formula; symmetry; system; theory; electron affinity χ [eV]; lab value
KO4Cl; Pnma; (001) surface, 11.2 Å film; PBE; 1.9; -
rhombohedral bismuth telluride; #166; nanosheet, 1 layer; LDA; 4.7; Bi2Te3 (R-3m): electron affinity = 5.2 eV
wurtzite GaN; P63mc; (10-10) surface, 11.2 Å film; HSE06@PBE; 3.9; electron affinity = 4.06 eV ((10-10) face, scanning tunnelling spectroscopy in vacuum)
BeZn2S2Se; #44; (010) surface, 11.1 Å film; PBEsol; 3.2; -